Computed values

compound & space group & case & theory & remark & calculated bandgap energy [eV] & lab value \\
\hline
ZnW2Cu12 & C2/m & - & r2SCAN & - & 0.00 & - \\
(001) intermetallic Ti$_{5}$Nb$_{2}$ surface & C2/c, monoclinic & 13.4 Å film & HSE06 & - & 0.00 & - \\
yttrium palladium zinc silicide (Y$_{3}$PdZn$_{3}$Si$_{2}$) & P$\bar{6}$2m, hexagonal & (10$\bar{1}$0)-oriented surface, 11.7 Å film & HSE06 & - & 0.00 & - \\
Pb$_{3}$SSe$_{2}$ & C2/m, monoclinic & - & HSE06 & - & 0.83 & - \\
Zr2NiCu & P21/m & (010) surface, 8.3 Å film & vdW-DF-C09 & - & 0.00 & - \\
intermetallic Ca$_{2}$PtAu & Amm2, orthorhombic & - & rev-vdW-DF2 & - & 0.00 & - \\
magnesium chromium oxide (Mg$_{2}$Cr$_{2}$O$_{7}$) & - & (110)-cut slab, about 15 Å thick (on the ordered crystal's own axes), with Se for the outermost O & r2SCAN & doubtful: the gap is so narrow that the bands may be crossed or inverted & 0.05 & - \\
Fr$_{2}$Ag$_{4}$Cu$_{2}$TeS$_{3}$ & Cm, monoclinic & - & PBEsol & - & 1.65 & - \\
intermetallic Au$_{3}$InBi$_{2}$ & Cmcm, orthorhombic & - & PBEsol & - & 0.00 & - \\
AgCu9 & P4/mmm & (101) surface, 7.7 Å film & HSE06 & - & 0.00 & - \\
intermetallic RhNi$_{3}$Cu$_{3}$ & Cm, monoclinic & - & PBEsol+DMFT & - & 0.00 & - \\
iron aluminum silicide (FeAl$_{6}$Si$_{2}$) & P$\bar{6}$2m, hexagonal & (10$\bar{1}$0)-oriented surface, 17.3 Å film & HSE06 & - & 0.00 & - \\
InGa3N3As & Cm & (010) surface, 7.0 Å film & optB88-vdW & - & 0.60 & - \\
In2Ga2N3As & P3m1 & (11-20) surface, 3.5 Å film & HSE06 & - & 2.63 & - \\
magnesium mercury zinc sulfide (Mg$_{2}$HgZnS$_{4}$) & P3m1, trigonal & - & HSE06 & - & 2.13 & - \\
Hf$_{2}$Nb$_{2}$SeS$_{3}$Te$_{4}$ & P1, triclinic & - & HSE06+D3(BJ) & - & 0.00 & - \\
(100) intermetallic Mg$_{2}$LaZn$_{2}$ surface & I4/mmm, tetragonal & 6.5 Å film & HSE06 & - & 0.00 & - \\
tin telluride (Sn$_{2}$Te) & P2$_{1}$/m, monoclinic & - & rVV10 & - & 0.00 & - \\
calcium phosphide (CaP$_{4}$) & P2$_{1}$/c, monoclinic & (010)-oriented surface, 7.7 Å film & vdW-DF3-opt2 & - & 0.84 & - \\
scandium palladium silicide (ScPdSi) & P$\bar{6}$m2, hexagonal & (11$\bar{2}$0)-oriented surface, 10.6 Å film & HSE06 & - & 0.00 & bulk ScPdSi (Pnma): band gap = 0 eV (a metal, no gap) \\
calcium magnesium sulfide (Ca$_{2}$MgS$_{3}$) & Immm, orthorhombic & (010)-oriented surface, 13.8 Å film & GW (G0W0@PBEsol) & - & 4.69 & - \\
Hg$_{2}$SnGeAs$_{4}$ & Fmm2, orthorhombic & - & BEEF-vdW & - & 0.00 & - \\
(110) intermetallic Zr$_{4}$TiZn surface & P4/mmm, tetragonal & 8.7 Å film & PBEsol & - & 0.00 & - \\
strontium tin sulfide (SrSnS$_{2}$) & Cm, monoclinic & - & HSE06 & - & 0.83 & - \\